First-principles data

Compound; Space group; Case; Theory; Calculated band gap [eV]; measured
ordered MgSe0.25Te0.75; Cmmm, #65; -; WC; 0.28; -
SnSi6C2Ge5; R3m; -; LDA; 0.00; -
LaGaSe2; P21/m, #11; -; HSE06; 1.89; -
Mo3V; Cmcm, #63; -; HISS; 0.00; -
zincblende BeS; -; (110) biaxial strain, ε = +2%; PBEsol; 2.80; unstrained BeS (F-43m): band gap = 5.5 eV
RuNiGe; P4/nmm, #129; -; HSE06; 0.00; -
ordered Al0.5In1.5O3; R3, #146; -; r²SCAN+rVV10; 2.45; -
LaSeO3F; P21/m, #11; -; r²SCAN+D4; 4.52; -
Pd3TeSe5; R3; -; HSE06+D3(BJ); 0.00; -
MgSe; R3m, #160; uniaxial ε_[1-100] = +1.6%, ε_⊥ = 0; HSE06; 3.55; unstrained MgSe (zincblende, F-43m): band gap = 4.0 eV
ZrWCoSi2; I-4m2; +1.5% biaxial strain in the (110) plane; r2SCAN; 0.00; -
MnFeInGa; Pmmm, #47; (010) biaxial strain, ε = -2%; PBEsol+DMFT; 0.00; -
ordered Ge0.5Si0.5O2; Cmmm, #65; under 4 GPa; mBJ; 5.15; -
Y2O2Te; I4/mmm, #139; constrained to the La2O2Te lattice; PBEsol; 0.92; -
Nb3C2P; P63/mmc, #194; -; HSE12s; 0.00; -
LaYSbO2; I4mm, #107; -; HSE06; 0.00; -
Li3As; Pm-3n, #223; -; M06-HF; 5.69; -
GaAlSSe2; Cc, #9; (001) biaxial strain, ε = -4.5%; r²SCAN+rVV10; 2.66; -
YSc2AlN4; Pmmm, #47; -; rev-vdW-DF2; 0.26; -
ottemannite Sn2S3; Pnma, #62; (001) biaxial strain, ε = -1.5%; DD-RSH-CAM+SOC; 1.32; unstrained Sn2S3 (Pnma): band gap = 1.1 eV (single crystal, XPS and inverse photoemission)
LiInS2; R3m, #160; -; B3PW91; 2.12; LiInS2 (Pna21): band gap = 3.56 eV (298 K)
Y2CoPtB; P4/mmm, #123; (110) biaxial strain, ε = +3%; BLYP; 0.00; -
AlBN2; R3m, #160; (0001) biaxial strain, ε = +2%; DD-PBE0; 4.85; -
ordered CuIn0.5Ga0.5S2; I-4, #82; [001], [110] shear strain component = +5.4%; HISS; 2.29; -
K3SH; Pm-3m, #221; -; LDA; 2.96; -
Bi2STeBr2; P3m1, #156; -; HSE06+D3; 1.55; -
HgTe; C222, #21; -; HSE06; 0.00; HgTe (phase not stated): band gap = 0.0 eV (zero-gap material)
ScO2; C2/m, #12; -; HSE06; 5.31; -
Pd2Se2IBr3; Pm; -; LDA+SOC; 0.00; -
HfW2N; P4/nmm, #129; -; OFR2; 0.00; -
YScCTe; P63mc, #186; -; HSE06; 0.00; -
ZrGeO4; Cmmm, #65; (001) biaxial strain, ε = -3%; HSE06; 3.22; -